Cr5Ge3C (P63/mcm), -3.6% uniaxial strain along [0001]; PBEsol; volume 11.4 A^3/atom
Ga2ZnTa (P4/mmm); r2SCAN; volume 15.3 A^3/atom
TaYO4 (P-4m2), under 2.5 GPa pressure; PBEsol; volume 11.1 A^3/atom; vs expt.: TaYO4 (P2/c) at ambient pressure: volume = 12.25 Å³/atom (diffraction)
IrSn (P21/c); r2SCAN; volume 17.8 A^3/atom; vs expt.: IrSn (P63/mmc): volume = 19.05 Å³/atom (diffraction)
Al3B4Sb5As2 (Imm2); r2SCAN; volume 21.1 A^3/atom
C6Br6 (P21/c); r2SCAN+D3(BJ); volume 21.8 A^3/atom
MnFe2 (Cmcm); PBEsol; volume 10.0 A^3/atom
CH3Cl (Cmc2_1), under 6 GPa pressure; r2SCAN+D3(BJ); volume 8.8 A^3/atom
SeOCl2 (P2_1/m), under 2 GPa pressure; MACE-MPA-0+D3(BJ) (machine-learned potential) (remark: doubtful: it relaxed to a cell whose proportions differ from the given one's by over 8%); volume 22.2 A^3/atom
Y2Si2O7 (P2_1/m), (010)-plane biaxial strain: -1%; r2SCAN; volume 12.7 A^3/atom; vs expt.: unstrained Y2Si2O7 (P21/m): volume = 12.79 Å³/atom (diffraction)
Sn2SrTe3 (P-3m1); HSE12; volume 34.2 A^3/atom
Zn2Rh3Lu3Mg (Amm2); r2SCAN; volume 18.5 A^3/atom